Compound  Space group  System  measured  Theory  Remark  Result
moissanite-6H (SiC)  -  -  band gap = 3.0 eV (6H, 298 K)  DFT (PBEsol)  -  computed widest gap near the Fermi level 1.908 eV; computed gap between filled and empty levels 1.908 eV
rhombohedral GeCrTe$_{3}$  R$\bar{3}$  2D sheet, 1-layer slab  -  r2SCAN+rVV10  -  largest spin moment on one atom 3.271 μB
γ-CuI  F$\bar{4}$3m  point defect $\mathrm{Te_{I}}$, 1 out of 16  -  DFT-LDA  doubtful: it includes the strain energy of another functional's geometry  substitution energy 0.88 eV
SnSb2Te4  R-3m  sheet, 2 layers  -  TPSS  -  ionization energy 4.67 eV
ScAlO3  C2/m  (001) surface, 11.5 Å film  -  DFT (PBEsol)  -  electron affinity 3.23 eV
pyrite-type FeSe$_{2}$  -  (0 0 1) surface plane, d$_{slab}$ = 11.4 Å  -  r2SCAN meta-GGA  doubtful: it includes the strain energy of another functional's geometry  surface energy 0.95 J/m2
litharge (PbO)  -  -  -  DFT-LDA  -  mean electron effective mass 0.32 m_e
monoclinic indium gallium selenide InGaSe$_{2}$  Pm  point defect $\mathrm{Mg_{Ga}}$ (site 3 of 4), 1 out of 8  -  DFT-LDA  -  computed gap between filled and empty levels 0.000 eV
trigonal MnCu$_{2}$ intermetallic  P$\bar{3}$m1  (0001) surface plane, d$_{slab}$ = 6.2 Å  -  r2SCAN meta-GGA  doubtful  density of states within about 0.2 eV of the Fermi level 1.389 states/eV per atom
hexagonal tungsten molybdenum nitride WMoN$_{2}$  P6$_{3}$/mmc  neutral point defect $\mathrm{V_{W}}$, 32-atom supercell, elemental reference states  -  DFT (PBE)  -  formation energy 0.20 eV
monoclinic BiSb$_{3}$Se$_{3}$Te$_{3}$  Pm  -  -  PBE+D3(BJ)  -  volume 29.3 Å³/atom
cubic KNa$_{3}$ intermetallic  Fm$\bar{3}$m  -  -  DFT (PBEsol)  -  volume 43.3 Å³/atom
β-Sn$_{3}$N$_{4}$  -  (0001) surface plane, d$_{slab}$ = 3.4 Å  bulk Sn3N4 (Fd-3m): band gap = 1.6 eV (powder, soft X-ray absorption and emission spectroscopy)  r2SCAN meta-GGA  -  computed band gap 1.53 eV
cubic K$_{3}$TeH  Pm$\bar{3}$m  -  -  DFT (PBEsol)  -  volume 29.2 Å³/atom
cubic Ti  Fm$\bar{3}$m  (1 1 0) surface plane, d$_{slab}$ = 17.2 Å  -  DFT (PBE)  -  density of states within about 0.2 eV of the Fermi level 1.581 states/eV per atom
orthorhombic hafnium niobium nitride HfNb$_{3}$N$_{4}$  Imm2  (1 0 0) surface plane, d$_{slab}$ = 7.5 Å  -  DFT (PBE)  -  work function 3.94 eV
2H-SnS2  P-3m1  sheet, 5 layers  SnS2 (P-3m1): ionisation energy = 6.44 eV (single crystal, 300 K, slight surface contamination, possible band bending, XPS)  vdW-DF-cx  -  ionization energy 6.62 eV
Ir4ZnAlB4  C2/m  (110) surface, 11.3 Å film  -  PET-OMat-S (machine-learned potential)  -  surface energy 1.82 J/m2
wurtzite AlAs  -  (10$\bar{1}$0) surface plane, d$_{slab}$ = 10.5 Å  AlAs (F-43m): electron affinity = 3.5 eV (approximate value)  revPBE  -  electron affinity 3.46 eV
tetragonal hafnium zirconium carbide HfZrC$_{2}$  P4/mmm  (1 1 0) surface plane, d$_{slab}$ = 9.4 Å  -  PET-OMAD-S (machine-learned potential)  -  surface energy 1.86 J/m2
tetragonal GaAl$_{2}$N$_{2}$As  I$\bar{4}$m2  -  -  DFT-LDA  -  density of states within about 0.2 eV of the Fermi level 0.147 states/eV per atom
orthorhombic FeS$_{2}$  -  (0 1 0) surface plane, d$_{slab}$ = 13.5 Å  -  HSE06 hybrid DFT  doubtful  computed band gap 1.42 eV
In2GaNAs2  Imm2  -  -  PBE+D4  -  density of states within about 0.2 eV of the Fermi level 0.106 states/eV per atom
tetragonal vanadium niobium oxide VNbO$_{4}$  P$\bar{4}$2$_{1}$m  -  -  RPBE  doubtful: it includes the strain energy of another functional's geometry  formation energy -2.40 eV/atom